crystal	symmetry	case	theory	remark	result	experiment
Ti6IrCo	I4/mmm	-	PBEsol	-	volume 15.0 Å³/atom	-
D022 NbPd3	-	+2.4% biaxial strain in the (001) plane	SCAN	-	density of states within about 0.2 eV of the Fermi level 0.450 states/eV per atom; mean Fermi velocity 4.641 10⁵ m/s; energy relative to the unstrained cell 15.34 meV/atom; mean in-plane stress, positive in tension 6.521 GPa	-
Li2RuO3	Immm	-	PBEsol	doubtful	formation energy -1.61 eV/atom	-
Hf2Ti2NbN5	R-3m	+2.4% biaxial strain in the (0001) plane, other dimensions held	HSE06	-	computed band gap 0.00 eV	-
AuSbAs	P213	at 1 GPa	PBEsol	-	density of states within about 0.4 eV of the Fermi level 0.390 states/eV per atom	-
GeSe2	Fdd2	+1.2% biaxial strain in the (100) plane	PET-OMat-S+D3(BJ) (machine-learned potential)	-	volume 29.4 Å³/atom	-
Cd2MgSSe2	P-3m1	-	PBEsol	-	formation energy -0.74 eV/atom	-
TiFe3PtNi	Pm	on the lattice of MnFe3PtNi	PBEsol	-	mean distance to the nearest neighbour 2.416 Å; mean distance from the Ti site to its 13 nearest neighbours 2.606 Å	-
As4N6O	Pnnm	on the lattice of P4N6O	r²SCAN+D4	-	mean electron effective mass 0.61 m_e	-
C26H12F6N2S4	P-1	-	rVV10	-	computed smallest direct gap 1.482 eV	-
Ca2Ru2Zn	Immm	-	optB88-vdW	doubtful: it includes the strain energy of another functional's geometry	formation energy -0.16 eV/atom	-
Sr2ScAuO6	Fm-3m	-	r2SCAN	doubtful	mean electron effective mass 0.51 m_e	-
Ba2MoWO6	Fm-3m	-	BLYP	-	net magnetic moment 0.14 μB/atom	-
GeSi5C5Sn	Pmm2	-	r²SCAN+rVV10	-	reflectance at 589 nm 18.11 %; refractive index at 589 nm 2.434; extinction coefficient at 589 nm 0.310; refractive index at 193 nm 2.691; extinction coefficient at 193 nm 2.312	-
Ti2AlRuN4	P-6m2	-	HSE06	-	density of states within about 0.2 eV of the Fermi level 0.288 states/eV per atom	-
wurtzite InAs	P63mc	+3% uniaxial strain along [0001]	PBEsol	-	volume 28.5 Å³/atom	unstrained InAs (F-43m): volume = 27.79 Å³/atom (diffraction)